compound; space group; case; measured; functional; result
PbZn2Te4; I-42m, #121; -; -; DFT-PBEsol; density of states within about 0.2 eV of the Fermi level 0.299 states/eV per atom
NaKRbSb; P63mc, #186; -; -; DFT-PBEsol; "hole mass (harmonic mean over directions) 0.678 m_e; shear modulus (Hill average) 9.11 GPa; Young's modulus (Hill average) 22.58 GPa; elastic constant C11 30.32 GPa; elastic constant C12 9.15 GPa"
table salt; -; (110) in-plane biaxial strain of +2.25%, no out-of-plane cell relaxation; unstrained NaCl (Fm-3m): band gap = 8.5 eV; HSE06@PBE; calculated smallest direct gap 6.236 eV
IAtCl2; P-1, #2; -; -; PET-MAD-S 1.6+D3(BJ) (machine-learned potential); "shear modulus (Hill average) 6.02 GPa; Young's modulus (Hill average) 15.22 GPa; Poisson's ratio (Hill average) 0.264"